Sc2CuGa2 in P4/mbm by SOGGA → mean density of states in a window of roughly ±0.4 eV centred on E_F 0.655 states/eV per atom
MnPt2Al4 in R-3m, neutral Mn-on-Al antisite (11-fold site), 28-atom cell, from the pure elements by MS-PBEl (remark: doubtful: it includes the strain energy of another functional's geometry) → E_form 0.7 eV
Pt5Ni4 intermetallic in C2/m, (001)-oriented surface, 7.6 Å film by HISS → mean density of states in a window of roughly ±0.2 eV centred on E_F 0.371 states/eV per atom, near-E_F spin polarization -44.60 %, highest spin moment of any atom 1.441 μ_B
SrGa6 in P4/nbm by r2SCAN meta-GGA (remark: doubtful) → mean density of states in a window of roughly ±0.4 eV centred on E_F 0.258 states/eV per atom
TiCu3Al2 in P63/mmc, (10-10) surface, 10.6 Å film by DFT-LDA → E_vac − E_F 4.6 eV
hafnium germanide HfGe2 in C2/c, Sn substituting for Ge (8-fold site), 1 in 20 by HSE06 hybrid DFT → substitution energy 0.5 eV
Au3InSbBi (001) in P21/m, 8.8 Å film by HSE06 hybrid DFT → mean density of states in a window of roughly ±0.2 eV centred on E_F 0.344 states/eV per atom
zinc tantalum oxide Zn3Ta2O8 in C2/c, H substituting for O (site 3 of 4), 1 in 16 by GGA-PBEsol → substitution energy 5.3 eV
ordered PbSe0.5Te0.5 in R3m, Sb substituting for Se, 1 in 7 by revM11 (remark: doubtful: the k-mesh, or the interpolation on it, may be too coarse) → calculated largest eigenvalue gap in the neighborhood of the Fermi level 3.273 eV, calculated occupied-unoccupied gap 3.273 eV; vs measured: undoped PbSe0.5Te0.5 (alloy, Fm-3m): band gap = 0.3 eV (300 K, optical gap)
Hf9In2Ga25 in C2/m, close pair by HSE06 hybrid DFT (remark: doubtful: it includes the strain energy of another functional's geometry) → pair interaction energy E_int (negative values indicate attraction) -0.007 eV
CuGeP2, film, in (110) orientation,, about 8 Å thick (on the ordered crystal's own axes), with Sb for the outermost P by HISS → E_vac − E_VBM 5.2 eV
ordered Mg0.5Zn0.5Te (100) in Pna21, 11.4 Å film by DFT-LDA (remark: doubtful: it includes the strain energy of another functional's geometry) → E_surf 0.4 J/m^2
Ni3Si in I4/mmm, neutral Ni vacancy (site 3 of 3), 32-atom cell by HISS → mean density of states in a window of roughly ±0.4 eV centred on E_F 0.455 states/eV per atom
ordered FeGa0.2Al0.8 in P4/mmm by HSE06 hybrid DFT (remark: doubtful: the run may have ended in a false, metastable or unconverged electronic or spin state) → mean density of states in a window of roughly ±0.2 eV centred on E_F 0.323 states/eV per atom, near-E_F spin polarization -43.72 %, highest spin moment of any atom 2.482 μ_B
Ca5Al4 in C2/m, Sn substituting for Al (next to 1 Al), 1 in 16 by r2SCAN meta-GGA → cell parameter a 11.10 Å, b lattice parameter 4.832 Å, unit cell dimension c 10.84 Å, average distance from the dopant site to its nearest neighbor 2.734 Å, ΔV_atom/V_atom 0.289 %
ordered HfSSe0.5Te0.5 in Pm, 2D sheet, 1 layer by DFT-LDA (remark: doubtful: it includes the strain energy of another functional's geometry) → formation energy from the elements -1.3 eV/atom
L12 TaRh3, Na substituting for Ta, 1 in 8 by HSE06 hybrid DFT → substitution energy 4.1 eV
scandium gold silicide ScAuSi in P-6m2, (11-20)-oriented surface, 6.3 Å film by HSE06 hybrid DFT → E_vac − E_F 4.4 eV
Fe3GaSi2 in P6/mmm, neutral Ga-on-Si antisite, 36-atom cell, from the pure elements by MACE-MPA-0 (machine-learned potential) → E_form 0.5 eV
Ru4CoNi3 intermetallic in Imm2 by r2SCAN meta-GGA → average volume per atom 12 Å^3/atom
Pd2Zn5 in P4/mbm, (100) surface, 13.1 Å film by r2SCAN meta-GGA → E_vac − E_F 4.4 eV
α-GeS, Sn substituting for Ge, 1 in 16 by r²SCAN+rVV10 → cell parameter a 10.65 Å, b lattice parameter 3.622 Å, unit cell dimension c 4.443 Å, average of the 3 shortest interatomic distances from the doping site 2.631 Å, ΔV_atom/V_atom 1.106 %
MgZrZn2, (110) film, about 12 Å thick, with Ag for the outermost Mg by r2SCAN meta-GGA → mean density of states in a window of roughly ±0.2 eV centred on E_F 0.543 states/eV per atom
Sr2Sb2O2S3 in C2/m, Cl substituting for S (10-fold site), 1 in 9 by HSE06 hybrid DFT → calculated largest eigenvalue gap in the neighborhood of the Fermi level 1.087 eV, calculated occupied-unoccupied gap 0.000 eV; vs measured: undoped Sr2Sb2O2S3 (P21/c): band gap = 2.44 eV (powder, diffuse reflectance)